First-principles data

Li2In2SiSe6 (space group Cc) | optB88-vdW | lattice parameter along the a axis 12.781 angstrom | unit-cell edge length b 7.397 angstrom | c lattice constant 12.743 angstrom | beta 110.12 deg; vs expt.: a = 12.621, b = 7.379, c = 12.58 Å (single crystal, 296 K, single-crystal diffraction, on the paper's own axes)
YNi2B2C (space group I4/mmm) | optB86b-vdW | lattice parameter along the a axis 3.528 angstrom | c lattice constant 10.367 angstrom; vs expt.: a = 3.529, c = 10.538 Å (300 K)
Co3CeB2 (space group P6/mmm, no. 191) | vdW-DF3-opt2 | lattice parameter along the a axis 5.007 angstrom | c lattice constant 3.000 angstrom; vs expt.: a = 5.057 Å (298 K)
Ho2Ba3P4S16 (space group Pbcn, no. 60) | DFT (LDA) | lattice parameter along the a axis 18.610 angstrom | unit-cell edge length b 10.030 angstrom | c lattice constant 12.320 angstrom; vs expt.: a = 19.088, b = 10.248, c = 12.565 Å (293 K, diffraction, on the paper's own axes)
orthorhombic HfSrO3 (space group Pnma, no. 62) | DFT (PBE) | lattice parameter along the a axis 5.846 angstrom | unit-cell edge length b 8.225 angstrom | c lattice constant 5.806 angstrom; vs expt.: a = 4.069 Å (perovskite, pseudocubic one-formula cell, on the paper's own axes)
CsCu2I3 (space group Cmcm) | vdW-DF-cx | lattice parameter along the a axis 10.011 angstrom | unit-cell edge length b 13.020 angstrom | c lattice constant 6.159 angstrom; vs expt.: a = 10.548, b = 13.172, c = 6.097 Å (diffraction, on the paper's own axes)
Na2SiO3 (space group Cmc2_1, no. 36) | DFT (r2SCAN) | lattice parameter along the a axis 10.527 angstrom | unit-cell edge length b 6.075 angstrom | c lattice constant 4.800 angstrom; vs expt.: a = 10.43, b = 6.02, c = 4.81 Å (diffraction, on the paper's own axes)
LiBaB9O15 (space group R-3c) | PBE+D3 | lattice parameter along the a axis 11.049 angstrom | c lattice constant 17.136 angstrom; vs expt.: a = 10.982, c = 17.067 Å (diffraction)
fcc Pb | HSEsol | lattice parameter along the a axis 4.915 angstrom; vs expt.: a = 4.951 Å (fcc, 298 K)
C-type Dy2O3 | rVV10 | lattice parameter along the a axis 10.720 angstrom; vs expt.: a = 10.667 Å (cubic C-type (bixbyite))
alpha-CdSO4 (space group Pmn2_1, no. 31) | LAK | lattice parameter along the a axis 6.648 angstrom | unit-cell edge length b 4.719 angstrom | c lattice constant 4.746 angstrom; vs expt.: a = 6.558, b = 4.698, c = 4.719 Å (diffraction, on the paper's own axes)
NdB6 (space group Pm-3m, no. 221) | r2SCAN-L | lattice parameter along the a axis 4.128 angstrom; vs expt.: a = 4.126 Å (CaB6 type, single crystal, X-ray diffraction)
Ni3Ta (space group P2_1/m, no. 11) | r2SCAN+rVV10 | lattice parameter along the a axis 4.485 angstrom | unit-cell edge length b 5.057 angstrom | c lattice constant 8.535 angstrom | beta 100.86 deg; vs expt.: a = 4.532, b = 5.125, c = 8.632 Å (quoted cell, on the paper's own axes)
C40 TaSi2 (space group P6_422, no. 181) | revPBE+D3 | lattice parameter along the a axis 4.713 angstrom | c lattice constant 6.510 angstrom; vs expt.: a = 4.782, c = 6.565 Å (CrSi2 type)
zircon-type ScPO4 (space group I4_1/amd, no. 141) | r2SCAN+D3 | lattice parameter along the a axis 6.566 angstrom | c lattice constant 5.785 angstrom; vs expt.: a = 6.571, c = 5.789 Å (xenotime (zircon-type) tetragonal, 300 K, powder XRD)
kyawthuite (BiSbO4) | r2SCAN+D4 | lattice parameter along the a axis 12.020 angstrom | unit-cell edge length b 4.905 angstrom | c lattice constant 5.472 angstrom | beta 105.49 deg; vs expt.: b = 4.889 Å (powder XRD, on the paper's own axes)
Ta2Ba3Se9 (space group P2_1/c, no. 14) | vdW-DF-cx | lattice parameter along the a axis 7.271 angstrom | unit-cell edge length b 12.287 angstrom | c lattice constant 17.455 angstrom | beta 97.33 deg; vs expt.: a = 7.358, b = 12.374, c = 17.593 Å (monoclinic Ba3TM2Se9 type, 273 K, single-crystal XRD, on the paper's own axes)
α-Mn2SiO4 | HSE06+D3 (remark: D3 may have made this false) | lattice parameter along the a axis 10.464 angstrom | unit-cell edge length b 6.237 angstrom | c lattice constant 4.875 angstrom; vs expt.: a = 10.599, b = 6.253, c = 4.901 Å (neutron powder diffraction, on the paper's own axes)
EuVO4 (space group I41/amd) | PBE+D3 | lattice parameter along the a axis 7.273 angstrom | c lattice constant 6.386 angstrom; vs expt.: a = 7.236, c = 6.366 Å (powder XRD at ambient conditions)
FeK2Ge3Se8 (space group P2_1, no. 4) | BLYP (remark: it relaxed far from the starting structure) | lattice parameter along the a axis 7.774 angstrom | unit-cell edge length b 13.605 angstrom | c lattice constant 18.574 angstrom | beta 97.87 deg
magnesiochromite (Cr2MgO4) | r2SCANh | lattice parameter along the a axis 8.317 angstrom; vs expt.: a = 8.333 Å (picrochromite, spinel, 299 K, X-ray diffraction)
yttrium aluminum garnet (Al5Y3O12) | DFT (PBE) | lattice parameter along the a axis 12.108 angstrom; vs expt.: a = 12.01 Å
TaTlS3 (space group Pnma, no. 62) | optB88-vdW | lattice parameter along the a axis 9.302 angstrom | unit-cell edge length b 3.523 angstrom | c lattice constant 14.398 angstrom; vs expt.: a = 9.228, b = 3.503, c = 14.209 Å (diffraction, on the paper's own axes)
perite BiPbO2Cl | BLYP | lattice parameter along the a axis 5.809 angstrom | unit-cell edge length b 13.203 angstrom | c lattice constant 5.738 angstrom; vs expt.: a = 5.627, b = 12.425, c = 5.575 Å (diffraction, on the paper's own axes)
ScGdS3 (space group Pnma, no. 62) | r2SCAN+D4 | lattice parameter along the a axis 7.042 angstrom | unit-cell edge length b 9.482 angstrom | c lattice constant 6.389 angstrom; vs expt.: a = 7.036, b = 9.457, c = 6.383 Å (diffraction, on the paper's own axes)
KH3Se2O6 (space group Pbcn, no. 60) | AM05 | lattice parameter along the a axis 16.523 angstrom | unit-cell edge length b 6.534 angstrom | c lattice constant 6.501 angstrom
NaGe3P3 (space group Pmc2_1, no. 26) | LAK | lattice parameter along the a axis 3.675 angstrom | unit-cell edge length b 8.437 angstrom | c lattice constant 10.577 angstrom; vs expt.: a = 3.628, b = 8.407, c = 10.332 Å (93 K, diffraction, on the paper's own axes)
Ru3Ba4O10 (space group Cmce, no. 64) | r2SCANh | lattice parameter along the a axis 5.772 angstrom | unit-cell edge length b 13.247 angstrom | c lattice constant 13.054 angstrom; vs expt.: a = 5.776, b = 13.271, c = 13.083 Å (single crystal, 295 K, single-crystal X-ray diffraction, on the paper's own axes)
VPbO3Cl (space group Pnma, no. 62) | PBE+D3 | lattice parameter along the a axis 10.123 angstrom | unit-cell edge length b 5.278 angstrom | c lattice constant 7.216 angstrom; vs expt.: a = 10.058, b = 5.289, c = 7.187 Å (single crystal, 298 K, single-crystal X-ray diffraction, on the paper's own axes)
Cu2PbO2 (space group C2/c, no. 15) | BEEF-vdW | lattice parameter along the a axis 8.356 angstrom | unit-cell edge length b 8.580 angstrom | c lattice constant 6.142 angstrom | beta 132.07 deg; vs expt.: a = 8.223, b = 8.289, c = 6.015 Å (diffraction, on the paper's own axes)
Bi3(TeO6)(BO3) (space group P63) | DFT (LDA) | lattice parameter along the a axis 8.710 angstrom | c lattice constant 5.711 angstrom; vs expt.: a = 8.751, c = 5.898 Å (293 K, diffraction)
Ta4AlC3 (space group P63/mmc) | vdW-DF3-opt2 | lattice parameter along the a axis 3.087 angstrom | c lattice constant 24.615 angstrom; vs expt.: a = 3.08, c = 23.7 Å (MAX phase)